Simulation summary

## NiCu2 (P-3m1), +2.25% uniaxial strain along [11-20]
MEAM (force field) results
remark: without LO-TO splitting
top zone-centre optical mode: 240 cm-1

## Si5C3Ge2 (I-4m2), -1.6% biaxial strain in the (001) plane
PET-OMAD-S (machine-learned potential) results
remark: without LO-TO splitting
top zone-centre optical mode: 748 cm-1

## trigonal C₅Nb₄SiW₂ (P3m1, No. 156)
PBEsol results
remark: without LO-TO splitting
top zone-centre optical mode: 710 cm-1

## In2O3 (Pbcn)
r2SCAN results
remark: without LO-TO splitting
top zone-centre optical mode: 619 cm-1
measured: In2O3 (Ia-3): highest zone-centre phonon 636 cm⁻¹ (at 10 K, by Raman spectroscopy, on a single crystal)